First-principles data

ZrS₂ (Fm3̄m, cubic)
functional: LDA
volume: 19.3 Å³/atom

Sr₂ScNbO₆ (P4/mmm, tetragonal)
functional: SevenNet-0 (machine-learned potential)
remark: without LO-TO splitting
top optical phonon: 757 cm-1

ZnMn₂Te₄ (Fd3̄m, cubic), +1.6% biaxial strain in the (110) plane
functional: SevenNet-l3i5 (machine-learned potential)
volume: 27.9 Å³/atom

Mg2TiGeO6 (R3), +3.6% biaxial strain in the (0001) plane
functional: GGA-PBE
calculated band gap: 2.85 eV

ordered BaZr₀.₅Ti₀.₅O₃ (Fm3̄m, cubic), -0.8% biaxial strain in the (110) plane
functional: GGA-PBE
volume: 14.0 Å³/atom

Co₂Ag₂AlAs (P3m1, trigonal), +1.5% uniaxial strain along [0001]
functional: optB86b-vdW
remark: doubtful
net moment: 0.00 μB/atom

Pb5STe4 (I4/mmm)
functional: AM05
volume: 32.6 Å³/atom

Sr₂TiN₂Cl₂ (I4/mmm, tetragonal)
functional: GGA-PBEsol
lattice constant a: 4.082 Å
lattice constant c: 14.94 Å
density: 4.297 g/cm³
mean distance to the nearest neighbour: 2.369 Å

GeS (R3m)
functional: rev-vdW-DF2
volume: 20.4 Å³/atom
measured: GeS (Pnma): volume 20.48 Å³/atom (diffraction)

PtAgCuCo (Pmmm)
functional: WC
net moment: 0.54 μB/atom

ScTeCl, nanosheet
functional: HSE
calculated band gap: 2.99 eV

ordered In₀.₅Al₀.₅GaO₃ (Cm, monoclinic)
functional: GGA-PBEsol
calculated band gap: 2.06 eV

NaCl-type LiBr
functional: GW (G0W0 from PBEsol)
calculated smallest direct gap: 7.240 eV
measured: band gap 7.6 eV (NaCl structure)

YTaO₄ (P2₁, monoclinic)
functional: GGA-PBEsol
hole mass (harmonic mean over directions): 1.880 m_e

TaTi₂SnSe₈ (P2/m, monoclinic), at 4 GPa
functional: PBE+D3(BJ)
volume: 20.7 Å³/atom

MgGa₂O₄ (R3m, rhombohedral)
functional: GFN1-xTB (tight binding)
volume: 10.8 Å³/atom